Computed values

## ordered ScGa0.5Al0.5O3 (space group R3)
MACE-MPA-0 (machine-learned potential) results
remark: without LO-TO splitting
ω_max(Γ): 652 cm-1

## Na2AgI3 (space group P-3m1)
DFT (PBEsol) results
remark: without LO-TO splitting
ω_max(Γ): 179 cm-1

## Al2AsN (space group P4/mmm)
PET-MAD-S 1.6 (machine-learned potential) results
remark: without LO-TO splitting
ω_max(Γ): 512 cm-1

## NbRu2Al (space group Fm-3m)
MACE-MPA-0 (machine-learned potential) results
remark: without LO-TO splitting
ω_max(Γ): 317 cm-1

## GaAlNP (space group P3m1)
r2SCAN meta-GGA results
remark: without LO-TO splitting
ω_max(Γ): 713 cm-1

## ScAlO3 (space group R3c), -1.2% uniaxial strain along [0001]
DFT (PBEsol) results
remark: without LO-TO splitting
ω_max(Γ): 709 cm-1

## hexagonal perovskite RbNiCl3, -3% biaxial strain in the (0001) plane
PET-OMat-S (machine-learned potential) results
remark: without LO-TO splitting
ω_max(Γ): 280 cm-1

## Sr3EuSi8 (space group R32)
SevenNet-0 (machine-learned potential) results
remark: without LO-TO splitting
ω_max(Γ): 344 cm-1

## ordered TaGe0.5Sn0.5 (space group P3m1)
DFT (PBEsol) results
remark: without LO-TO splitting
ω_max(Γ): 243 cm-1

## ZnSiN2 (space group R3m)
PET-MAD-S 1.6 (machine-learned potential) results
remark: without LO-TO splitting
ω_max(Γ): 1013 cm-1

## 2H-WS2 (space group P63/mmc), +3% biaxial strain in the (0001) plane
r²SCAN+rVV10 results
remark: without LO-TO splitting
ω_max(Γ): 426 cm-1
experiment: unstrained WS2 (P63/mmc): highest zone-centre phonon 438.3 cm⁻¹ (powder, 300 K, infrared reflectance)

## LaAgO2 (space group R-3m), +2% uniaxial strain along [0001]
DFT (PBEsol) results
remark: without LO-TO splitting
ω_max(Γ): 562 cm-1

## NaLiTa2O6 (space group R32)
MACE-MPA-0 (machine-learned potential) results
remark: without LO-TO splitting
ω_max(Γ): 919 cm-1

## V2CN (space group P4/mmm), -1.6% biaxial strain in the (110) plane
DFT (PBE) results
remark: without LO-TO splitting
ω_max(Γ): 640 cm-1

## InVN2Cl2 (space group Cm)
PET-MAD-S 1.6+D3(BJ) (machine-learned potential) results
remark: without LO-TO splitting
ω_max(Γ): 856 cm-1

## Cd2AsCl (space group P3m1), at 6 GPa
DFT (PBEsol) results
remark: without LO-TO splitting
ω_max(Γ): 236 cm-1

## tetragonal PdO (space group P42/mmc)
SevenNet-0 (machine-learned potential) results
remark: without LO-TO splitting
ω_max(Γ): 440 cm-1
experiment: highest zone-centre phonon 651 cm⁻¹ (B1g, highest of Raman-active modes only, Raman scattering)

## half-Heusler HfPdSn (space group F-43m)
r2SCAN meta-GGA results
remark: without LO-TO splitting
ω_max(Γ): 191 cm-1

## TaAl (space group P4/mmm), +2% uniaxial strain along [001]
revPBE results
remark: without LO-TO splitting
ω_max(Γ): 279 cm-1

## TiSnS4 (space group P3m1)
PBE+D3(BJ) results
remark: without LO-TO splitting
ω_max(Γ): 372 cm-1

## LaSrAlTiO6 (space group F-43m)
DFT (PBEsol) results
remark: without LO-TO splitting
ω_max(Γ): 812 cm-1

## H2CdO2, 2D sheet, -1% biaxial strain in its plane
r2SCAN meta-GGA results
remark: without LO-TO splitting
ω_max(Γ): 3865 cm-1

## rutile TiO2, at 2.5 GPa
DFT (PBE) results
remark: without LO-TO splitting
ω_max(Γ): 783 cm-1
experiment: TiO2 (rutile, P42/mnm) at ambient pressure: highest zone-centre phonon 24.78 THz (B2g mode, Raman scattering)

## Sr2PbSnO6 (space group Fm-3m)
DFT (PBEsol) results
remark: without LO-TO splitting
ω_max(Γ): 771 cm-1

## YInN2 (space group P4/nmm)
DFT (PBE) results
remark: without LO-TO splitting
ω_max(Γ): 579 cm-1

## SnS, 2D sheet
DFT (PBEsol) results
remark: without LO-TO splitting
ω_max(Γ): 298 cm-1

## cubic K3Sb, at 4 GPa
PET-OMAD-S (machine-learned potential) results
remark: without LO-TO splitting
ω_max(Γ): 147 cm-1

## Ge2Si3C3Sn2 (space group R3m)
SevenNet-0 (machine-learned potential) results
remark: without LO-TO splitting
ω_max(Γ): 825 cm-1

## ordered CoGe0.25Si0.75 (space group R3), +1.5% uniaxial strain along [0001], other dimensions held
DFT (PBEsol) results
remark: without LO-TO splitting
ω_max(Γ): 420 cm-1

## TaVO4 (space group P-421m)
MACE-MPA-0 (machine-learned potential) results
remark: without LO-TO splitting
ω_max(Γ): 824 cm-1

## CaCdGeP2 (space group P63mc), -2% uniaxial strain along [11-20]
SevenNet-l3i5 (machine-learned potential) results
remark: without LO-TO splitting
ω_max(Γ): 270 cm-1

## Y2Ga3N5 (space group I4/mmm)
PET-OMat-S (machine-learned potential) results
remark: without LO-TO splitting
ω_max(Γ): 745 cm-1